Calculated properties

hexagonal GaS by r2SCAN meta-GGA -> computed largest energy gap near the Fermi level 1.955 eV, computed energy separation between the highest filled and lowest empty states 1.955 eV; vs experiment: band gap = 2.53 eV (beta polytype, hexagonal, 300 K, photomodulated reflectance)
rhombohedral BiFeO3, point defect Ga_Fe, 1 out of 8 by HSE06 hybrid DFT -> computed largest energy gap near the Fermi level 3.289 eV, computed energy separation between the highest filled and lowest empty states 3.289 eV, net spin magnetization integrated over the cell 5 μB, highest spin moment of any atom 4.142 μB
Ga2Al2As3Sb (Cmm2), neutral As vacancy (site 2 of 2), 32-atom cell by HSE06 hybrid DFT -> computed largest energy gap near the Fermi level 0.694 eV, computed energy separation between the highest filled and lowest empty states 0.000 eV
wolframite-type InVO4, point defect Se_In, 1 out of 8 by HSE06 hybrid DFT (remark: doubtful: the cell isn't fully relaxed) -> computed largest energy gap near the Fermi level 2.400 eV, computed energy separation between the highest filled and lowest empty states 2.400 eV, net spin magnetization integrated over the cell 1 μB, highest spin moment of any atom 0.799 μB
tetragonal SnPtO4 (No. 109), point defect F_O (next to 1 Pt and 2 Sn), 1 out of 16 by DFT (PBEsol) (remark: doubtful: the run may have ended in a false, metastable or unconverged electronic or spin state) -> computed largest energy gap near the Fermi level 0.233 eV
monoclinic CdSn3Zn2O6 (No. 6), point defect V_Sn× (site 1 of 3), 24-atom simulation cell by HISS -> computed largest energy gap near the Fermi level 1.562 eV, computed energy separation between the highest filled and lowest empty states 1.562 eV
ScGeNbO6 (P42nm), Fe substituting for Ge, 12.5% Fe by r2SCANh -> computed largest energy gap near the Fermi level 1.826 eV, computed energy separation between the highest filled and lowest empty states 1.826 eV, net spin magnetization integrated over the cell 4 μB, highest spin moment of any atom 3.389 μB
rhombohedral NaSc2BiO6 (No. 146), point defect V_O× (4-fold site), 40-atom simulation cell by HSE06 hybrid DFT -> computed largest energy gap near the Fermi level 1.980 eV, computed energy separation between the highest filled and lowest empty states 1.980 eV
Cs2PdHgBr6 (I4/mmm), Cl substituting for Br (next to 1 Pd), 1 in 24 by HSE06 hybrid DFT -> computed largest energy gap near the Fermi level 2.577 eV, computed energy separation between the highest filled and lowest empty states 2.577 eV
LiRhSe2 (P-3m1), neutral Rh interstitial, 36-atom cell by HSE06 hybrid DFT -> computed largest energy gap near the Fermi level 0.378 eV, computed energy separation between the highest filled and lowest empty states 0.000 eV
MgZn2S3 (I-4m2), neutral Mg vacancy, 30-atom cell by DFT (PBEsol) (remark: doubtful: the moment doesn't fit the electron count, so bands are partly filled on this k-mesh) -> computed largest energy gap near the Fermi level 2.210 eV, computed energy separation between the highest filled and lowest empty states 0.000 eV
tetragonal BiAlO3 (No. 99), point defect Ti_Al, 1 out of 8 by DD-r2SCANH -> computed largest energy gap near the Fermi level 2.372 eV, computed energy separation between the highest filled and lowest empty states 0.957 eV, net spin magnetization integrated over the cell 1 μB, highest spin moment of any atom 0.658 μB